First-principles data

## Ba2O6TaYb (Fm-3m)
B3LYP results
ΔEf: -3.39 eV/atom

## Na3Sn2ClF6 (R-3c)
r2SCAN results
volume per atom: 16.8 Å³ per atom

## rhombohedral CsGeI3
r2SCAN-L results
calculated electronic band gap: 1.16 eV
expt.: band gap 1.53 eV

## TeZn (F-43m)
r2SCAN+D4 results
TO phonon wavenumber at the Brillouin zone centre: 180 cm⁻¹
expt.: zone-centre TO phonon 179 cm⁻¹ (zincblende, 298 K, Raman scattering)

## Ir2S3 (Pbcn)
AM05 results
volume per atom: 15.4 Å³ per atom

## BiO12Pb3V3 (Cc)
HSE06+D3 results
unit-cell edge length a: 10.681 Å
b: 15.098 Å
cell parameter along the c axis: 9.243 Å
β: 125.29 degrees

## buetschliite (C2CaK2O6)
revTPSS results
unit-cell edge length a: 5.402 Å
cell parameter along the c axis: 18.369 Å
expt.: a = 5.382, c = 18.156 Å (diffraction)

## La2S5Zr (Pnma), r2SCAN-optimized structure
PBEsol-1/2 results
calculated electronic band gap: 2.44 eV

## Ba3ClInS4 (I4/mcm)
PBEsol results
unit-cell edge length a: 8.258 Å
cell parameter along the c axis: 14.322 Å
expt.: a = 8.361, c = 14.381 Å (296 K, diffraction)

## fluorite CaF2, r2SCAN-optimized structure
r2SCAN with independent particles and HSE06's gap results
high-frequency dielectric constant: 2.14
expt.: electronic permittivity 2.05

## PbFe12O19 (P63/mmc)
revPBE+D3 results
remark: D3 may have made this false
ΔEf: -1.21 eV/atom

## beta-brass (CuZn) (Pm-3m)
B3LYP results
volume per atom: 13.6 Å³ per atom
expt.: volume 12.77 Å³/atom (diffraction)

## Sc5Ga3 (P63/mcm)
r2SCAN0 results
ΔEf: -0.61 eV/atom
expt.: formation enthalpy -475 kJ/mol (give or take 0.021, by high-temperature direct synthesis calorimetry)

## α-CuN3
HSE06+D3 results
high-frequency dielectric constant: 4.05

## BiIO4 (Pca21)
r2SCAN0 results
calculated direct gap Eg^dir: 5.10 eV

## α-ClCs
HSE06+D3 results
remark: without LO-TO splitting
highest-frequency Γ mode without LO–TO splitting: 102 cm⁻¹
expt.: ClCs (Pm-3m): highest zone-centre phonon 101 cm⁻¹ (film, far-infrared transmission)

## I2O6Pd (Pbca)
rev-vdW-DF2 results
ΔEf: -0.37 eV/atom

## rutile CrO2
PBEsol results
spin moment per Cr atom: 1.70 μ_B

## Ga2S4Sr (Fddd)
r2SCAN results
cohesive energy E_coh: 4.12 eV/atom

## Ta (Im-3m)
r2SCAN+D4 results
C33: 278 GPa
C44: 77.4 GPa
C66: 77.4 GPa
expt.: C44 82.5 GPa (bcc, 298 K)

## InLa4S9Sb (P41212)
BLYP results
unit-cell edge length a: 10.716 Å
cell parameter along the c axis: 28.952 Å
expt.: a = 10.273, c = 28.312 Å (293 K, diffraction)

## tetragonal rutile O2Sn, r2SCAN-optimized structure
HISS results
calculated direct gap Eg^dir: 4.02 eV
expt.: band gap 3.6 eV (tetragonal)

## cubic BaF2 (Fm-3m)
r2SCAN+rVV10 results
unit-cell edge length a: 6.163 Å
expt.: a = 6.2 Å (cubic, 300 K)

## rock salt AgF
PET-MAD (a learned potential that was trained on r2SCAN), at its own relaxed structure and not DFT's results
ΔEf: -1.15 eV/atom
expt.: formation enthalpy -205 kJ/mol (at 298 K, from a thermochemical table)

## wurtzite CdS, using the r2SCAN-rVV10 relaxed structure
r2SCAN results
high-frequency dielectric constant: 5.39
expt.: electronic permittivity 5.4 (wurtzite)

## TbInO3 (P63cm)
optB86b-vdW results
unit-cell edge length a: 6.325 Å
cell parameter along the c axis: 12.316 Å
expt.: a = 6.309, c = 12.307 Å (273 K, diffraction)

## Ge2Na2S6Zn (Cc)
r2SCAN-L results
volume per atom: 23.1 Å³ per atom
expt.: volume 22.68 Å³/atom (293 K, diffraction)

## Au2Sc (I4/mmm)
r2SCAN+rVV10 results
unit-cell edge length a: 3.522 Å
cell parameter along the c axis: 8.729 Å
expt.: a = 3.508, c = 8.725 Å (MoSi2 type)

## Al2Ca3O12Si3 garnet
r2SCANh results
remark: of the electrons alone, at long wavelengths
index of refraction (n): 1.73
birefringence magnitude: 0.000
expt.: refractive index 1.734 (grossular, at 589 nm, approximate)

## KBiSe2 (R-3m)
revTPSS results
volume per atom: 30.5 Å³ per atom
expt.: volume 30.22 Å³/atom (298 K, diffraction)

## MnPSe3 (R-3)
r2SCAN results
cell parameter along the c axis: 20.977 Å
expt.: a = 6.387, c = 19.996 Å (rhombohedral layered van der Waals, hexagonal setting, diffraction)

## PbPd3 (Pm-3m)
r2SCANh results
volume per atom: 16.7 Å³ per atom
expt.: volume 16.16 Å³/atom (diffraction)